First-principles data

We ran rVV10 on a nanosheet of rhombohedral MoSe2 (2 layers) and found that its mean distance to the nearest neighbour is 2.569 Å, its height between the outermost atoms is 9.928 Å and its mean spacing of the layers is 6.555 Å. We ran LDA on ordered HgS0.2Te0.8 in #44 and found that its calculated gap between filled and empty levels is 0.000 eV. When MoNbAs2 in #164 is calculated with RPBE, the density of states within about 0.2 eV of the Fermi level is 0.450 states/eV per atom and the mean Fermi velocity is 4.194 10⁵ m/s. When the (010) surface of PtPdGe2 in #26 (12.3 Å film) is calculated with PBEsol, the density of states within about 0.2 eV of the Fermi level is 0.461 states/eV per atom. We ran PET-OMAD-S (machine-learned potential) on Ga-site Mg (MgGa) in In2GaAlSb4 in #115 (1 in 4) and found that its substitution energy is 0.1 eV. When a neutral Si monovacancy (VSi) in Ta3Ni2Si in #227 (24-atom cell, from the pure elements) is calculated with PBEsol, the formation energy is 4.1 eV. When HfGeSi2O8 in I-4m2 is calculated with PBE, the volume is 10 Å³/atom. When the (11-20) surface of wurtzite AlN (6.3 Å film) is calculated with PBEsol, the ionization potential is 5.9 eV. When AlN (P63mc) is measured, the ionisation energy is 9.5 eV (air-exposed epitaxial film, unchanged after sputter and anneal, synchrotron ARUPS). When RhCu2Ag in P2/m is calculated with PBEsol, the mean distance from Cu to its 12 nearest neighbours is 2.664 Å and the mean distance from Ag to its 12 nearest neighbours is 2.664 Å. When a neutral Sn vacancy in Hf2CSn MAX phase in P63/mmc (32-atom cell) is calculated with PBEsol, the density of states within about 0.4 eV of the Fermi level is 0.388 states/eV per atom. We ran LDA on HfZrCo2Ni2Si4 in #12 and found that its volume is 13 Å³/atom. We ran r²SCAN on the (001) surface of MgTiN2 in #62 (7.1 Å film) and found that its calculated band gap is 1.9 eV. When a sheet of InTe in R3m (3 layers) is calculated with vdW-DF-cx (remark: doubtful), the ionization potential is 5.0 eV. When Cd substituting for Al (site 3 of 4) in W3Al5 in Pmmm (5% Cd) is calculated with PBEsol, the density of states within about 0.4 eV of the Fermi level is 0.558 states/eV per atom. When the (11-20) surface of In2NSb in #160 (3.9 Å film) is calculated with PBEsol, the electron affinity is 4.0 eV. We ran r2SCAN+rVV10 on a nanosheet of ordered WS1.5Te0.5 in #31 (1 layer) and found that its calculated band gap is 1.7 eV. When BaThTe4 in #12 is calculated with r²SCAN, the lattice constant a is 16.32 Å, the lattice constant b is 6.505 Å, the lattice constant c is 10.52 Å, the density is 6.732 g/cm³, the mean distance to the nearest neighbour is 3.189 Å and the β of the conventional cell is 129.0 °. In the lab, it shows b = 6.38 Å (100 K, X-ray diffraction, on the paper's own axes). We ran PBE on the (110) surface of rock-salt YN in Fm-3m (6.9 Å film) and found that its surface energy is 2.0 J/m2. When the (001) surface of GaCl2 in #52 (9.5 Å film) is calculated with PBEsol, the ionization potential is 7.0 eV. When the (100) surface of Li3SbO4 in #139 (10.4 Å film) is calculated with LDA, the electron affinity is 4.5 eV. When the (010) surface of Ag3O4 in #14 (4.6 Å film) is calculated with MACE-MPA-0 (machine-learned potential), the surface energy is 0.7 J/m2. We ran PBEsol on the (101) surface of AgO in #131 (8.3 Å film) and found that its mean distance to the nearest neighbour is 2.044 Å, its distance between the film's outermost nuclei is 6.577 Å and its shortest distance between two atoms is 2.000 Å. We ran r²SCAN on In-site Pb (PbIn) in Sr2Pd2In in #15 (12.5% Pb) and found that its lattice constant a is 10.49 Å, its lattice constant b is 6.046 Å, its lattice constant c is 8.369 Å, its mean distance from the doped site to its 4 nearest neighbours is 2.842 Å and its change in volume per atom is 0.324 %. When Mo2S2SeTe in #8 is calculated with PBE+D3(BJ), the formation energy is -0.7 eV/atom.